compound & symmetry & system & measured & method & remark & result \\
\hline
L10 CoPt & P4/mmm & ε_[001] = -1%, uniaxial & unstrained CoPt (P4/mmm): net moment 1.2 μB/atom & optB88-vdW & - & net magnetic moment 1.10 μB/atom \\
Zr2BTe & P63/mmc & - & - & PET-MAD-S 1.6 (machine-learned potential) & - & volume 19.3 Å³/atom \\
Y$_3$Co$_2$Ga & P4/mmm & - & - & r2SCAN+rVV10 & - & density of states within about 0.2 eV of the Fermi level 0.495 states/eV per atom; spin polarisation near the Fermi level -2.86 %; largest spin moment on one atom 1.528 μB \\
Co$_2$AlGe & P4/mmm & - & - & PBEsol+DMFT & - & largest lasting moment of a d shell in the paramagnet 0.327 μB; largest instantaneous moment of a d shell 1.345 μB; mass enhancement of the quasiparticles 1.631 \\
In$_2$Al$_3$Sb$_4$As & R3m & - & - & r2SCAN+rVV10 & - & formation energy -0.24 eV/atom \\
MgIn$_2$Se$_4$ & I$\bar{4}$2m & (110) plane strained biaxially by +1.6% & - & DFT (r2SCAN) & without LO-TO splitting & highest zone-center phonon frequency 273 cm-1 \\
Cu2CdGeS2Te2 & Fmm2 & - & - & DFT (r2SCAN) & - & lowest optical phonon at the zone centre (negative if imaginary) 46.02 cm⁻¹; mean lattice thermal conductivity at 300 K 2.966 W/(m K); mean lattice thermal conductivity at 300 K with a single isotope of each element 2.993 W/(m K) \\
tetragonal InTe & I4/mcm & - & formation enthalpy -71.2 kJ/mol (298.15 K, direct synthesis in a calorimetric bomb) & MS0 & - & formation energy -0.24 eV/atom \\
IrRhZnAl & F$\bar{4}$3m & - & - & PET-MAD-S 1.6 (machine-learned potential) & without LO-TO splitting & highest zone-center phonon frequency 305 cm-1 \\
Ba3Ag2Cd2As4 & P-3m1 & - & - & MACE-MPA-0 (machine-learned potential) & - & elastic constant C44 23.33 GPa; Poisson's ratio (Hill average) 0.254; longitudinal speed of sound in a polycrystal 3.633 km/s; transverse speed of sound in a polycrystal 2.086 km/s; elastic Debye temperature 226.3 K \\
MgAl$_3$O & Pm$\bar{3}$m & - & - & DFT (LDA) & - & volume 15.5 Å³/atom \\
CaRhAg & Imma & - & - & DFT (LDA) & - & calculated band gap 0.00 eV \\
FeB-type LaSi & Pnma & - & volume 25.16 Å³/atom (diffraction) & DFT (PBEsol) & - & volume 24.8 Å³/atom \\
Ti$_3$TeSe & Cmcm & - & - & rVV10 & - & density of states within about 0.4 eV of the Fermi level 0.819 states/eV per atom; shear modulus (Hill average) 25.60 GPa; Young's modulus (Hill average) 65.58 GPa; highest zone-centre vibration of the computed cell 296.0 cm⁻¹; energy of mixing from Ti3Te2 and Ti3Se2 in the I4/mmm structure 4.727 meV/atom; Poisson's ratio (Hill average) 0.281 \\
Ag$_4$Al & Immm & 10 GPa & - & DFT (PBEsol) & without LO-TO splitting & highest zone-center phonon frequency 259 cm-1 \\
In$_2$GaAl$_3$Sb$_6$ & P$\bar{4}$m2 & - & - & DFT (PBEsol) & - & mean electron effective mass 0.04 m_e \\
vacancy-ordered double perovskite Cs$_2$TiCl$_6$ & - & - & volume 29.64 Å³/atom (diffraction) & DFT (PBEsol) & - & volume 29.3 Å³/atom \\
LaBiAl$_2$O$_6$ & Imm2 & under uniaxial strain of +3% in the [100] direction, other dimensions fixed & - & SevenNet-0 (machine-learned potential) & - & lowest optical phonon at the zone centre (negative if imaginary) -34.49 cm⁻¹ \\
Ag$_5$BrI$_4$ & I4/mmm & (110) plane strained biaxially by -1% & - & DFT (PBEsol) & without LO-TO splitting & highest zone-center phonon frequency 133 cm-1 \\
ScPd$_2$Sb & I4/mmm & - & - & DFT (r2SCAN) & doubtful & resistivity from phonons at 300 K (in the basal plane) 119.5 μΩ cm; resistivity from phonons at 300 K (along c) 86.77 μΩ cm; electron-phonon coupling constant λ 0.340; electrons' mean free path at 300 K 6.856 nm \\
Sn$_3$PbSi$_2$ & Imm2 & - & - & PET-OMAD-S (machine-learned potential) & without LO-TO splitting & highest zone-center phonon frequency 315 cm-1 \\
MnFeInGa & Pmmm & (010) plane strained biaxially by -3% & - & LAK & - & density of states within about 0.2 eV of the Fermi level 0.332 states/eV per atom; mean Fermi velocity 6.969 10⁵ m/s; spin polarisation near the Fermi level -12.37 %; largest spin moment on one atom 3.611 μB \\
Ruddlesden-Popper Ba$_2$SnO$_4$ & - & - & a = 4.14, c = 13.295 Å (K2MgF4 type); Ba2SnO4 (I4/mmm): density 6.4 g/cm³ (nanostructure, experimental, nanocrystalline powder, hydrostatic in toluene) & DFT (r2SCAN) & - & lattice constant a 4.162 Å; lattice constant c 13.31 Å; density 6.587 g/cm³; mean distance to the nearest neighbour 2.236 Å; shortest distance from Sn to its first shell of neighbours 2.072 Å; longest distance from Sn to its first shell of neighbours 2.081 Å \\
NaBiZr$_2$O$_6$ & R3 & - & - & DFT (PBEsol) & - & elastic constant C13 66.54 GPa; elastic constant C33 162.5 GPa; elastic constant C44 60.97 GPa; Poisson's ratio (Hill average) 0.272; longitudinal speed of sound in a polycrystal 5.603 km/s; transverse speed of sound in a polycrystal 3.134 km/s \\
Sc4Ti4Si3Ge & I4mm & - & - & DFT (r2SCAN) & - & density of states within about 0.4 eV of the Fermi level 0.799 states/eV per atom; highest zone-centre vibration of the computed cell 335.5 cm⁻¹; energy of mixing from ScTiSi and ScTiGe in the P4/nmm structure -0.125 meV/atom \\
Cs$_4$Li$_4$PoTe$_3$ & I4mm & - & - & PET-MAD-S 1.6 (machine-learned potential) & without LO-TO splitting & highest zone-center phonon frequency 304 cm-1 \\
Ru$_5$Ge & P2/m & under uniaxial strain of +2% in the [010] direction, other dimensions fixed & - & hybrid DFT (HSE06) & - & density of states within about 0.2 eV of the Fermi level 0.716 states/eV per atom; energy relative to the unstrained cell 7.059 meV/atom; uniaxial stress, positive in tension 8.253 GPa \\
TaWMoP3 & R3 & - & - & r2SCAN+D3(BJ)-ATM & - & formation energy -0.74 eV/atom \\
CaCdAsH & P63mc & +1% uniaxial strain along [11-20] & - & hybrid DFT (HSE06) & - & volume 20.5 Å³/atom \\
MgScCu$_3$Ag & R3m & - & - & r2SCAN-L & - & formation energy -0.15 eV/atom \\
BiCuHfS4 & Imma & - & - & PET-OMAD-S (machine-learned potential) & - & shear modulus (Hill average) 27.29 GPa; Young's modulus (Hill average) 72.74 GPa; Poisson's ratio (Hill average) 0.333; longitudinal speed of sound in a polycrystal 4.111 km/s; transverse speed of sound in a polycrystal 2.058 km/s; elastic Debye temperature 247.9 K \\
Sr$_4$CaS$_5$ & I4/mmm & - & - & SOGGA11 & - & hole mass (harmonic mean over directions) 0.559 m_e \\